Simulation summary

Crystal & Space group & System & Method & Remark & Result & experiment \\
\hline
(100)-oriented LiRbBr₂ surface & Immm & film thickness 10.7 Å & DFT-HSE06 & - & calculated E_gap 5.0 eV & - \\
GaZn₃Sr & I4mm & aluminum on the gallium site, 1-in-5 replacement & DFT-r2SCAN & - & substitution energy E_sub 0.4 eV & - \\
(100)-oriented Zr₂Y₃CaN₆ surface & C2/m & film thickness 14.2 Å & r2SCAN+rVV10+SOC & - & calculated E_gap 0.0 eV & - \\
Pt₃Rh & P4/mmm & +2.4% biaxial strain in the (001) plane & rev-vdW-DF2 & - & D(E) averaged from about 0.4 eV below to about 0.4 eV above EF 1.581 states/eV per atom & - \\
Al₃Cu₂ & P3̄m1 & niobium on the copper site, 1-in-18 replacement & DFT-PBEsol & - & D(E) averaged from about 0.4 eV below to about 0.4 eV above EF 0.281 states/eV per atom & - \\
ZrRb₂Cl₄Br₂ & C2/m & - & DFT-PBEsol & - & calculated largest Eg near the Fermi energy 3.126 eV; calculated HOMO-LUMO gap 3.126 eV & ZrRb2Cl4Br2 (alloy, Fm-3m): optical gap = 3.78 eV (optical band gap) \\
CuMg₂TeO₆ & P1 & neutral oxygen monovacancy (site 6 of 6), 30-atom simulation cell & DFT-r2SCAN & - & average outward relaxation of the first-neighbor shell around the defect 0.079 Å; max. displacement of host atoms 0.637 Å & - \\
Tl₂YRbCl₆ & R3 & neutral copper interstitial, 30-atom simulation cell & DFT-r2SCAN & doubtful & total magnetic moment per cell 0.307 Bohr magnetons; largest atomic spin magnetic moment 0.058 Bohr magnetons & - \\
Cd3Zn4O7 & Cm & neutral O vacancy (site 4 of 7), 28-atom cell, from the pure elements & DFT (LDA) & doubtful: it includes the strain energy of another functional's geometry & ΔEf 3.2 eV & - \\
In6GaAs7 & I-4m2 & Hg substituting for In (site 1 of 3), 1 in 12 & DFT-r2SCAN & - & calculated HOMO-LUMO gap 0.000 eV & - \\
La4SnPb3O4 & I4mm & - & SevenNet-0 (machine-learned potential) & - & K0 51 GPa & - \\
orthorhombic silicon(IV) selenide & - & iridium on the silicon site, 1-in-12 replacement & r2SCAN+D3(BJ) & - & substitution energy E_sub 2.6 eV & - \\
(100)-oriented Sn₂InNi₂ surface & Pmmn & film thickness 4.4 Å & DFT-HSE06 & - & calculated E_gap 0.0 eV & - \\
HgCd₂SeTe₂ & P3m1 & - & DFT-HSE06 & - & calculated largest Eg near the Fermi energy 0.537 eV; calculated HOMO-LUMO gap 0.537 eV & - \\
(001)-oriented AlLaGe₂ surface & Cmcm & film thickness 4.7 Å & DFT-PBEsol & - & workfunction 4.0 eV & - \\
Ga₄Al₄Ti₄Cd₃Li & Fmm2 & - & DFT-PBEsol & - & D(E) averaged from about 0.4 eV below to about 0.4 eV above EF 0.371 states/eV per atom; energy of mixing ΔE_mix (reference states: CdTiAlGa and LiTiAlGa, both in space group Pmm2) 1.436 meV atom⁻¹ & - \\